Computed values

tetragonal PbTi₂SnO₆ (P4/mmm, #123), under 6 GPa; DFT (PBE); average volume per atom: 12.1 Å3/atom
hcp Li (P63/mmc); DFT (PBEsol); average volume per atom: 20.1 Å3/atom [experiment: volume 21.34 Å³/atom (78 K, diffraction)]
orthorhombic TiNiGe₃ (Cmmm, #65); DFT (PBE); average volume per atom: 16.5 Å3/atom
trigonal HfW₃Mo₂N₆ (P-3m1, #164), under biaxial strain of -2% in the (0001) plane; MACE-MPA-0 (machine-learned potential); average volume per atom: 10.0 Å3/atom
monoclinic SnSi₂Ge₃ (Cm, #8), ordered, space group Cm, 44% unlike pairs; RPBE; average volume per atom: 25.2 Å3/atom
orthorhombic Ta₂WGe₆ (C222, #21); DFT (PBE); average volume per atom: 16.1 Å3/atom
orthorhombic Mn₂PtNi (Pmmm, #47); RPBE (remark: doubtful); average volume per atom: 12.4 Å3/atom
trigonal HfSi₃C₄ (P3m1, #156); GFN1-xTB (tight binding); average volume per atom: 12.6 Å3/atom
tetragonal Ba₄SrSn₅O₁₅ (P4/mmm, #123); rigid-ion Morse (force field); average volume per atom: 13.9 Å3/atom
tetragonal YFe₂Si₂ (I4/mmm, #139), under biaxial strain of -1% in the (001) plane; DFT (PBEsol); average volume per atom: 14.4 Å3/atom
rutile-type SiO₂, under 5 GPa; PET-OMat-S (machine-learned potential); average volume per atom: 7.9 Å3/atom [experiment: SiO2 (P42/mnm) at ambient pressure: volume 7.77 Å³/atom (diffraction)]
monoclinic Lu₄Ag₂LiCuS₈ (Cm, #8), under biaxial strain of -2.25% in the (001) plane; PET-MAD-S 1.6 (machine-learned potential); average volume per atom: 20.6 Å3/atom
rhombohedral InCu₃O₂ (R-3m, #166), under 7.5 GPa; PET-OMat-S (machine-learned potential); average volume per atom: 14.5 Å3/atom
InGaP2 (P3m1); DFT (PBEsol); average volume per atom: 22.7 Å3/atom
hexagonal InPGe (P6₃/mmc, #194); DFT (PBEsol); average volume per atom: 21.0 Å3/atom
Zr2NiP (P21/m), +1.6% biaxial strain in the (001) plane; DFT (PBE); average volume per atom: 17.1 Å3/atom
tetragonal SnS₂ (I-42d, #122), under biaxial strain of +2.4% in the (001) plane; SevenNet-0 (machine-learned potential); average volume per atom: 31.2 Å3/atom
L10 PtZn (P4/mmm); PET-OMat-S (machine-learned potential); average volume per atom: 14.6 Å3/atom [experiment: volume 14.40 Å³/atom (diffraction)]
monoclinic HgPb₂Sn (Cm, #8); DFT (PBEsol); average volume per atom: 27.5 Å3/atom
YAlN2 (P4/mmm); AM05; average volume per atom: 12.0 Å3/atom
hexagonal Ta₂W₃N₅ (P-6m2, #187), under biaxial strain of +1.6% in the (0001) plane; PET-OMAD-S (machine-learned potential); average volume per atom: 10.5 Å3/atom
cubic PbHfO₃ (Pm-3m, #221), starting from the Pm-3m structure; DFT-LDA; average volume per atom: 13.6 Å3/atom [experiment: PbHfO3 (Pbam): volume 14.10 Å³/atom (100 K, diffraction)]
HfZrC2 (P4/mmm); DFT (PBE); average volume per atom: 12.8 Å3/atom
trigonal NbWS₃Se (P3m1, #156), under biaxial strain of +1.5% in the (0001) plane; rev-vdW-DF2; average volume per atom: 19.7 Å3/atom